| compound | symmetry | case | method | remark | ω_max(Γ) [cm^-1] | expt. |
|---|---|---|---|---|---|---|
| common salt (NaCl) | - | - | GGA-PBEsol | without LO-TO splitting | 167 | NaCl (Fm-3m): highest zone-centre phonon = 164 cm⁻¹ (film, far-infrared transmission) |
| NaLi2H3 | P-3m1 | -2% uniaxial strain along [11-20] | GGA-PBEsol | without LO-TO splitting | 1015 | - |
| Cs2TaPAs | Immm | - | SevenNet-l3i5 (machine-learned potential) | doubtful: it relaxed to a cell whose proportions differ from the given one's by over 8%; without LO-TO splitting | 288 | - |
| monoclinic ordered Mg1.5Zn1.5WN4 | Pm | - | GGA-PBEsol | without LO-TO splitting | 896 | - |
| trigonal K2PdC2 | P-3m1 | uniaxial [0001] strain of +1.2% | PET-MAD-S 1.6 (machine-learned potential) | without LO-TO splitting | 1793 | unstrained K2PdC2 (P-3m1): highest zone-centre phonon = 1850 cm⁻¹ (powder, Raman) |
| WO2 | P42/mnm | on the lattice of PbO2 | GGA-PBEsol | without LO-TO splitting | 375 | - |
| anatase-type zirconium oxide | - | - | GGA-PBEsol | without LO-TO splitting | 618 | ZrO2 (monoclinic, P21/c): highest zone-centre phonon = 753 cm⁻¹ (powder, Raman spectroscopy) |
| Bh CoPt | P-6m2 | - | GGA-PBEsol | without LO-TO splitting | 258 | - |
| cubic ordered SnSe0.25S0.75 | Pm-3m | cell parameters taken from Pb4SeS3 | GGA-PBEsol | without LO-TO splitting | 103 | - |
| arsenic (As) | - | free-standing 2D crystal | PET-OMat-S (machine-learned potential) | without LO-TO splitting | 299 | - |
| PVO4 | Cmmm | - | GGA-PBEsol | not the ground state; without LO-TO splitting | 860 | - |
| WPCl | - | free-standing 2D crystal | GGA-PBEsol | without LO-TO splitting | 404 | - |
| Li2GaAlGe2 | R3m | +3.6% shear strain between [11-20] and [0001] | SevenNet-l3i5+D3(BJ) (machine-learned potential) | without LO-TO splitting | 349 | - |
| tetragonal HfCrFe2 | P4/mmm | uniaxial [001] strain of -3.6% | GGA-PBEsol | without LO-TO splitting | 287 | - |
| cubic perovskite potassium magnesium hydride | - | - | r²SCAN | without LO-TO splitting | 1214 | - |
| Pb4S2SeTe | Pmm2 | - | rev-vdW-DF2 | without LO-TO splitting | 231 | - |